Computed values

crystal; space group; theory; V/N [A^3/atom]; measured
ZrTaWMoAl12; Pmm2, #25; EAM (force field); 17.1; -
GeSiAs2O; Cc; PBEsol; 20.4; -
alpha-CuInSe2; -; PBEsol; 24.1; volume 24.24 Å³/atom (diffraction)
stishovite (SiO2); P42/mnm, #136; r2SCAN; 7.8; volume 7.77 Å³/atom (diffraction)